Computed values

Bi2O2Se (I4/mmm), (101) facet, film thickness 7.4 Å by HSE06@PBE -> calculated smallest direct gap 2.602 eV
GaAs, (110) film, thickness ~10 Å, Sb replacing the outermost As atoms by HSE06@PBE -> calculated smallest direct gap 1.179 eV
HfNb2VC4 (R3m), (11-20) facet, film thickness 6.3 Å by r2SCAN -> surface energy 3.2 J/m2
GaAl2Sb3 (Imm2), (010) surface, 6.5 Å film by LDA (remark: doubtful: it includes the strain energy of another functional's geometry) -> surface energy 0.8 J/m2
Fe2CoNi (Pmmm) by PBE -> lattice constant a 2.538 Å, lattice constant b 3.490 Å, lattice constant c 5.121 Å, density 8.394 g/cm³, mean distance to the nearest neighbour 2.507 Å, shortest distance between two atoms 2.506 Å
Zn4SSeTe2 (P3m1), (11-20) facet, film thickness 4.1 Å by PBEsol -> surface energy 0.2 J/m2
Rb2K2OBr2 (Imm2) by PBE -> shear modulus (Hill average) 7.31 GPa, Young's modulus (Hill average) 18.72 GPa, Poisson's ratio (Hill average) 0.280
TaMoSe4, Cl-for-Se substitution (next to 1 Mo and 2 Ta) in a sheet, 1/24 substitution by PBE -> substitution energy -0.7 eV
Mn2NiZn (P4/mmm) by PBE -> density of states within about 0.2 eV of the Fermi level 0.671 states/eV per atom, mean Fermi velocity 3.280 10⁵ m/s, spin polarisation near the Fermi level -45.08 %, largest spin moment on one atom 3.227 μB
Al3PSb2 (Cm), Ge substituting for P, 1 in 5 by PBEsol (remark: doubtful) -> substitution energy 1.5 eV
InN, (11-20) facet, film thickness 7.2 Å by PBE -> surface energy 1.2 J/m2
Mg2Ag5 (C2/m) by MACE-MPA-0 (machine-learned potential) -> bulk modulus 70 GPa
W3GeSi5 (Fmm2), (010) facet, film thickness 20.5 Å by PBEsol -> surface energy 2.6 J/m2
NbVN2 (P3m1), (11-20) facet, film thickness 6.1 Å by PBEsol -> surface energy 1.7 J/m2
InGaS2 (R3m), sheet, 1-layer-thick film by PBE+D3(BJ) (remark: doubtful) -> ionization energy 6.5 eV
TiVO4 (I-4m2), (100) surface, 5.6 Å film by PBEsol -> work function 4.7 eV
C40 NbSi2, (0001) facet, film thickness 6.6 Å by r2SCAN -> work function 4.1 eV; vs experiment: NbSi2 (P6222): work function 4.19 eV (298 K)
SiGeS2Se2 (P1) by PBEsol (remark: doubtful: it includes the strain energy of another functional's geometry) -> energy of mixing from GeSSe and SiSSe in the Pc structure -5.073 meV/atom
3R-MoSe2, sheet, 1-layer-thick film by PBE+D3(BJ) -> formation energy -0.6 eV/atom
hcp Y, (10-10) facet, film thickness 18.7 Å by r²SCAN+rVV10 -> work function 3.5 eV; vs experiment: Y (P63/mmc): work function 3.1 eV (photoelectric measurement)
zinc-blende GaN (F-43m), neutral H at an interstitial site, 32-atom supercell, Ga-rich conditions by AM05 (remark: doubtful: it includes the strain energy of another functional's geometry) -> formation energy 2.9 eV
Mg2Sn2As3 (R3m) by PBE -> density of states within about 0.2 eV of the Fermi level 0.315 states/eV per atom
HfZrWMo3 (R3m), Fe-for-Mo substitution, 1/12 substitution by r2SCAN (remark: doubtful: it includes the strain energy of another functional's geometry) -> substitution energy 0.6 eV
TaSe2, Cl substituting for Se in a sheet, 12.5% Cl by r2SCAN (remark: doubtful) -> work function 5.4 eV
cubic MnZrF6 (Fm-3m) by r2SCAN -> largest spin moment on one atom 4.631 μB
PtNiTe2 (R3m), neutral Ni monovacancy, cell size N_atoms = 28 by PBE+D3(BJ) -> density of states within about 0.4 eV of the Fermi level 0.508 states/eV per atom
MnP-type PdGe, (001) facet, film thickness 6.2 Å by PET-OMAD-S (machine-learned potential) -> surface energy 1.3 J/m2
PdPtSe2S2 (P-1) by PBEsol -> formation energy -0.3 eV/atom
BiSb3Te6 (Pm), sheet, 2L by PET-MAD-S 1.6+D3(BJ) (machine-learned potential) -> cleavage energy 0.4 J/m2
GeP3 (R-3m), neutral Ge monovacancy, 32-atom supercell, Ge-rich conditions by PBE (remark: doubtful: it includes the strain energy of another functional's geometry) -> formation energy 1.0 eV
SrGa2 (P6/mmm), neutral Ga monovacancy, cell size N_atoms = 24 by r2SCAN -> mean outward shift of the defect site's first shell of neighbours 0.082 Å, largest shift of a host atom 0.082 Å
PbSnO2 (P4mm) by LDA -> volume 18 Å³/atom